Calculated properties

Crystal; Symmetry; Case; Method; Calculated E_g [eV]; experimental value
Ca3LaFe4C4; No. 107; (100) biaxial strain, ε_∥ = -1.5%, ε_⊥ = 0; r2SCAN meta-GGA; 0.0; -
Cd5Se4Te; R3m; -; HSE06 hybrid DFT; 0.9; CdSe0.8Te0.2 (alloy, P63mc): band gap = 1.56 eV (film, optical absorption)
Y2ZrScP2; No. 71; ε_biax = +1.6% in the (001) plane; HSE06 hybrid DFT; 0.0; -
TaVSe5; No. 2; -; PBEsol+DMFT; 0.0; -
CuAsTe; No. 62; -; HSE06 hybrid DFT; 0.0; -
RbHgAlF6; P312; -; r2SCAN meta-GGA; 3.9; -
SrAg2S2; No. 164; -; DFT (PBEsol); 0.7; -
ScZn2SbS6; No. 146; -; SCAN+rVV10; 0.8; -
Ca2IrAgC; P4/mmm; -; HSE06 hybrid DFT; 0.0; -
ZrNiAl-type LaPdSn; -; +4.5% axial strain along [11-20] at fixed cross-section; rSCAN; 0.0; -
MgSnO2; No. 107; -; HSE06+D3; 3.0; -
Cd4In6O12Te; I-43m; -; DSH; 3.0; -
Ti2NbMo3; Pm; -; AM05; 0.0; -
Zr4Fe2Pd2Bi3Sb; C2; on the lattice of Zr4Fe2Ni2Bi3Sb; DFT (PBEsol); 0.7; -
zinc-blende CdSe; F-43m; +1.2% biaxial strain in the (110) plane; HSEsol; 1.2; unstrained CdSe (zincblende, F-43m): band gap = 1.67 eV
CuPS3; P42/mnm; at 6 GPa; DD-RSH-CAM; 2.3; CuPS3 (P42/mnm) at ambient pressure: band gap = 2.2 eV (298 K, UV-vis diffuse reflectance)
CdHgZn2Se4; No. 38; -; r2SCAN meta-GGA; 0.7; -
Sc2TiN2; No. 71; in the unit cell of Sc2ZrN2; HSE06 hybrid DFT; 0.0; -
Ga3AlN4; No. 160; +1.6% axial strain in the [11-20] direction; HSEsol+SOC; 3.4; Al0.25Ga0.75N (alloy): optical gap = 4.2 eV (film, nanostructure, 10 K, approximate absorption edge, waveguide layer in GaN quantum dot heterostructure, photoluminescence excitation)
TaCu; Cmcm; on the lattice of TaIr; r2SCAN meta-GGA; 0.0; -
Ga2BP3; No. 36; +0.75% axial strain in the [010] direction; HSE06 hybrid DFT; 1.8; -
Ba2Ag2S2Se; No. 12; ε_biax = -1.5% in the (001) plane; HSE06 hybrid DFT; 2.0; -
ZrGeTe; P4/nmm; -; MS-PBEl; 0.0; band gap = 0 eV (tetragonal ZrSiS-type (PbFCl-type), metallic, no gap)
Nb3Mo4; R3m; -; HSE06 hybrid DFT; 0.0; -